When YTaS4 (C2/c) is calculated with DFT-r2SCAN, the average S-site bond length (first coordination sphere) is 2.389 Å.

When phenacite-type Ge<sub>3</sub>N<sub>4</sub> is calculated with r2SCAN+D3(BJ), the average high-frequency dielectric constant is 4.806.

We ran PBE0 on Al2SbAs (P-4m2) and found that its theoretical energy gap is 2.05 eV.

When ordered In<sub>0.75</sub>Al<sub>0.25</sub>N (No. 8) (+0.75% (001) biaxial strain) is calculated with TPSS, the strain-induced change in total energy is 0.919 meV per atom and the average in-plane stress (tensile positive) is 1.632 GPa.

We ran DFT-PBE on GdAgPb (No. 194) and found that its net spin moment is 2.44 μB per atom.

We ran DFT-HSE06 on YScAlN<sub>3</sub> (No. 8) and found that its theoretical minimum direct energy gap is 1.986 eV.

We ran SevenNet-0+D3(BJ) (machine-learned potential) on Li<sub>3</sub>AlAs<sub>2</sub>Mo<sub>2</sub>O<sub>14</sub> (No. 2) (uniaxial strain ε = -2.4% along [001]) and found that its strain-induced change in total energy is 2.110 meV per atom and its σ (uniaxial, tension positive) is -2.494 GPa.

We ran DFT (LDA) on Pb2NbTiO6 (P4/mmm) (+3.6% biaxial strain in the (110) plane, other dimensions held) (remark: doubtful) and found that its strain-induced change in total energy is 39.52 meV per atom.

When CrPS<sub>4</sub> (No. 12) is calculated with DFT-HSE06, the largest local magnetic moment (spin contribution) is 2.841 Bohr magnetons. As measured, CrPS4 (C2/m) has an ordered moment of 2.8 μB (for Cr, give or take 0.1, at 3 K, by neutron diffraction, on a powder).

When rutile SnO2 (P42/mnm) (+2.25% shear strain between [100] and [001]) is calculated with PET-OMat-S (machine-learned potential), the strain-induced change in total energy is 1.692 meV per atom and the shearing stress (τ) is 1.915 GPa.

We ran DFT-PBEsol on MnWSb<sub>2</sub> (No. 164) (remark: doubtful) and found that its electron spin polarization in an energy window around E<sub>F</sub> is -15.11 %.

We ran DFT (LDA) on Sc<sub>4</sub>Mn<sub>7</sub>Al (No. 164) (uniaxial ε_[11-20] = -3%, ε<sub>⊥</sub> = 0) and found that its mean density of states in a window of roughly ±0.4 eV centred on E<sub>F</sub> is 1.084 states/eV per atom.

We ran DFT-r2SCAN on PtSi (No. 221) and found that its mean density of states in a window of roughly ±0.2 eV centred on E<sub>F</sub> is 0.295 states/eV per atom and its ⟨v<sub>F</sub>⟩ is 10.69 10⁵ m/s.

We ran DFT-PBEsol on Cd3S2Se (P3m1) (+2% uniaxial strain along [0001], other dimensions held) and found that its strain-induced change in total energy is 2.495 meV per atom and its σ (uniaxial, tension positive) is 1.807 GPa.

When SnGeSi6 (P-42m) (at 2 GPa) is calculated with DFT (LDA), the lowest optical phonon frequency at Γ (imaginary shown as negative) is 71.43 cm-1.

When ZnTe (biaxially strained by -1.5% in the (001) plane, cell otherwise fixed) is calculated with DFT-PBE, the theoretical energy gap is 1.23 eV. Experiment gives unstrained ZnTe (F-43m) a band gap of 2.3 eV (300 K).

We ran MACE-MPA-0 (machine-learned potential) on ordered Cd<sub>0.5</sub>Zn<sub>0.5</sub>Sn<sub>2</sub>O<sub>5</sub> (No. 38) (remark: without LO-TO splitting) and found that its maximum zone-center phonon frequency (no LO-TO splitting) is 689 cm-1.

When ordered In<sub>0.75</sub>Ga<sub>0.25</sub>N (No. 156) (+1.5% (0001) biaxial strain) is calculated with DFT-PBEsol, the average volume per atom is 14.7 Å^3/atom.

When ordered Sc<sub>0.5</sub>Al<sub>0.5</sub>N (No. 166) is calculated with PET-OMAD-S (machine-learned potential), the average volume per atom is 9.7 Å^3/atom.

When Fe3In (Pm-3m) is calculated with DFT-PBE, the elastic modulus C<sub>12</sub> is 133.8 GPa, the elastic modulus C<sub>44</sub> is 105.1 GPa, the largest local magnetic moment (spin contribution) is 2.416 Bohr magnetons and the polycrystalline Poisson's ratio ν (Hill average) is 0.331.

We ran vdW-DF-C09 on TaMo2ReS8 (tantalum molybdenum rhenium sulfide) (Pmm2) (-1.5% (010) biaxial strain, out-of-plane dimension fixed) and found that its mean density of states in a window of roughly ±0.4 eV centred on E<sub>F</sub> is 0.388 states/eV per atom.

When MnFeAuAl (No. 216) is calculated with RPBE (remark: doubtful), the mean density of states in a window of roughly ±0.2 eV centred on E<sub>F</sub> is 0.394 states/eV per atom and the electron spin polarization in an energy window around E<sub>F</sub> is 48.55 %.

When CdHgPCl (No. 25) (+1.2% (010) biaxial strain) is calculated with DFT-PBE, the maximum distance from Hg to its first-shell neighbors is 2.440 Å and the (010) out-of-plane strain is -0.343 %.

We ran DFT-PBE on TaAs (No. 109) (+1.6% (001) biaxial strain) and found that its average volume per atom is 17.9 Å^3/atom.